Computed values

| Crystal | Symmetry | System | measured | Functional | Remark | IP [eV] |
|---|---|---|---|---|---|---|
| Ga2InPAs2(100) surface | Imm2 | 8.1 Å film | - | DFT (r2SCAN) | - | 5.35 |
| WSSe | Cm | 2D form, 1 layer | - | LAK | doubtful | 5.95 |
| SnHfSr2O6(100) surface | I4/m | 5.8 Å film | - | DFT (r2SCAN) | - | 5.61 |
| InGaSSe | P3m1 | sheet, 3 layers | - | DFT (LDA) | - | 5.87 |
| GaInAs2(11-20) surface | P3m1 | 8.3 Å film | - | DFT (PBE) | - | 5.11 |
| SnGeSe2 | Pmc21 | sheet, 3 layers | - | rSCAN | doubtful | 5.14 |
| zinc-blende GaP | F-43m | (110) surface, 7.8 Å film | ionisation energy = 6.01 eV ((110) face) | WC | - | 5.38 |
| Cd2Zn3S3Te2 | R3m | (11-20) surface, 8.2 Å film | - | PBE+D3 | - | 5.37 |
| CrOCl | Pmmn | 2D form, 2 layers | - | hybrid DFT (HSE06) | - | 7.55 |
| ScCl3 | - | Br substituting for Cl (Br(Cl)) in a sheet, 1 in 24 | - | DFT (PBE) | - | 7.86 |
| YF3(10-10) surface | P-3m1 | 13.6 Å film | - | PBE0@PBE | - | 11.16 |
| Ca2BaSb2(11-20) surface | P-3m1 | 7.6 Å film | - | DFT (PBEsol) | - | 3.35 |
| wurtzite SiGe | P63mc | (11-20) surface, 7.9 Å film, hydrogen-capped | - | DFT (PBE) | - | 4.79 |
| orthorhombic GeS | Pnma | 2D form, 1 layer | GeS (orthorhombic (GeS-type, Pnma)): ionisation energy = 5.7 eV (photoemission) | vdW-DF-cx | - | 5.02 |
| Bi4Te3Se3 | - | neutral Te-site vacancy (V(Te)) (3-fold site) in a sheet, 20-atom cell | - | hybrid DFT (HSE06) | doubtful | 5.32 |
| GaAl2PAs2 | Imm2 | (010) surface, 18.0 Å film | - | HSE06@PBE | - | 5.67 |
| GaS | R-3m | 2D form, 1 layer | GaS (P63/mmc): ionisation energy = 6.5 eV (ultraviolet photoemission in ultrahigh vacuum) | PBEsol+D3 | - | 6.12 |
| Cs2CdF4 | I4/mmm | (001) surface, 7.4 Å film | - | hybrid DFT (HSE06) | - | 6.81 |
| HfGeO4(010) surface | Cmmm | 10.0 Å film | - | DFT (PBE) | - | 6.94 |
| Ga2SeS | R3m | sheet, 3 layers | - | DFT (LDA) | doubtful | 5.09 |
| GeSi2N4(010) surface | P21/m | 7.4 Å film | - | LAK | - | 6.07 |
| PbBr2(100) surface | P42/mnm | 17.6 Å film | - | revTPSS | - | 6.62 |
| CaSO4(110) surface | F-43m | 9.0 Å film | - | DFT (PBEsol) | - | 6.66 |
| In3GaSe4 | P21/m | sheet, 1 layer | - | PBE+D3(BJ) | doubtful | 6.00 |